DFT results

When Ga3ZnLa(001) surface (space group P21/m, no. 11) (17.1 Å film) is calculated with HISS, the theoretical energy band gap is 0.00 eV.

When a (010) film of Ni5Si (about 11 Å thick) is calculated with HSE06 hybrid DFT, the theoretical energy band gap is 0.00 eV.

We ran HSE06 hybrid DFT on Na3BrI2(110) surface (space group I4/mmm, no. 139) (15.7 Å film) and found that its theoretical energy band gap is 4.81 eV.

When In6Cu3Co(11-20) surface (space group P3m1, no. 156) (4.5 Å film) is calculated with HSE06 hybrid DFT, the theoretical energy band gap is 0.00 eV.

When Au2K2Cs (space group Cmc21, no. 36) is calculated with HSE06 hybrid DFT, the theoretical energy band gap is 0.00 eV.

When CoBaO3 (space group Cmcm, no. 63) is calculated with HSEsol, the theoretical energy band gap is 2.29 eV.

We ran HSE06 hybrid DFT on ordered Rb0.5K0.5Cl(110) surface (space group Fm-3m, no. 225) (8.1 Å film) and found that its theoretical energy band gap is 5.32 eV.

We ran r2SCAN meta-GGA on Li2AgScBi2 (space group Cm) and found that its theoretical energy band gap is 0.00 eV.

When Cu6NiCo(11-20) surface (space group P3m1, no. 156) (6.2 Å film) is calculated with HSE06 hybrid DFT, the theoretical energy band gap is 0.00 eV.

When In3GaAs4 (space group P3m1) is calculated with rev-vdW-DF2, the theoretical energy band gap is 0.00 eV. As measured, In3GaAs4 (alloy, F-43m) has a band gap of 0.57 eV (13 K, photoluminescence).

We ran WC on Bi4Sn2In5(001) surface (space group P2/m, no. 10) (11.0 Å film) and found that its theoretical energy band gap is 0.00 eV.

We ran DFT-LDA on Ni3Si4(010) surface (space group C2/m, no. 12) (5.4 Å film) and found that its theoretical energy band gap is 0.00 eV.

When a 2D form of ordered GeSe0.75Te0.25 (space group P21/m, no. 11) (2 layers) is calculated with HSE06 hybrid DFT, the theoretical energy band gap is 1.50 eV.

When In3PAs2(10-10) surface (space group P-3m1, no. 164) (3.4 Å film) is calculated with r2SCAN meta-GGA, the theoretical energy band gap is 0.00 eV. As measured, bulk In3PAs2 (alloy, F-43m) has a band gap of 0.7 eV (0 K, transmission edge and photoluminescence).

We ran r2SCAN-L on RhFeTa4 (space group P4/mcc, no. 124) and found that its theoretical energy band gap is 0.00 eV.

When ScHfRhZn (space group P4mm) is calculated with HSE06 hybrid DFT, the theoretical energy band gap is 0.00 eV.